[TASK] rock-salt zinc oxide: theoretical minimum direct energy gap = 3.886 eV [expt.: ZnO (P63mc): band gap = 3.4 eV (0 K)]
[r2SCAN+rVV10] PbBrI (space group P21/m), +2% biaxial strain in the (100) plane: theoretical minimum direct energy gap = 2.777 eV
[SevenNet-l3i5 (machine-learned potential)] hexagonal Hf2CuC (space group P6_3/mmc, no. 194): ΔHf = -0.53 eV per atom
[GGA-PBEsol] cubic Ba2TiTaO6 (space group Fm-3m, no. 225): compression modulus = 181 GPa
[GGA-PBEsol] orthorhombic Hf2TiN (space group Immm, no. 71): softest optical mode frequency at q = 0 (negative if unstable) = 131.1 cm^-1
[HISS] NiBi2 (space group C2/m), +0.8% uniaxial strain along [001]: density of electronic states g(E) within roughly 0.2 eV on either side of the Fermi level = 0.346 states/eV per atom, ΔE vs. the undeformed cell = 0.308 meV per atom, tension-positive uniaxial stress = 0.536 GPa
[GGA-PBEsol] rock-salt gallium telluride, -3% uniaxial strain along [111] (remark: without LO-TO splitting): maximum zone-center phonon frequency (no LO-TO splitting) = 99 cm^-1 [expt.: unstrained GaTe (monoclinic, C2/m): highest zone-centre phonon = 283.8 cm⁻¹ (angle-resolved polarized Raman)]
[PET-MAD-S 1.6 (machine-learned potential)] monoclinic Ba3MoO6 (space group C2/m, no. 12), +2% biaxial strain in the (010) plane: ΔE vs. the undeformed cell = 6.486 meV per atom, average in-plane stress (tensile positive) = 2.966 GPa
[optB88-vdW] orthorhombic Lu2InGaN4 (space group Amm2, no. 38): average electron effective mass = 0.22 m_e
[vdW-DF-C09] orthorhombic NbV3C4 (space group Pmm2, no. 25): volume = 11.9 Å3/atom
[GGA-PBEsol] ZrPtGa (space group P63/mmc), +1.5% uniaxial strain along [11-20], other dimensions held: theoretical E_gap = 0.00 eV
[GGA-PBEsol] monoclinic La2Fe2Al2C (space group C2/m, no. 12), +1.6% biaxial strain in the (001) plane: softest optical mode frequency at q = 0 (negative if unstable) = 100.2 cm^-1
[WC] YScAuAg (space group P4mm): density of electronic states g(E) within roughly 0.2 eV on either side of the Fermi level = 0.741 states/eV per atom, avg. Fermi velocity vF = 4.266 10⁵ m/s
[r²SCAN] ZnCd2Ge3As6 (space group C2): mean bond length at the Zn site for 4-fold coordination = 2.452 Å, mean bond length at the Cd site for 4-fold coordination = 2.595 Å
[r2SCAN+D3(BJ)] monoclinic In4SeS5 (space group Cm, no. 8): ρ_calc = 4.959 g/cm³, average nearest-neighbor distance ⟨dNN⟩ = 2.531 Å, a = 18.38 Å, lattice parameter b = 3.810 Å, lattice constant c = 6.723 Å, β angle of the conventional unit cell = 96.36 °
[PET-OMAD-S (machine-learned potential)] V4CrFe (space group P4/mmm), +2% biaxial strain in the (001) plane, other dimensions held: softest optical mode frequency at q = 0 (negative if unstable) = 105.1 cm^-1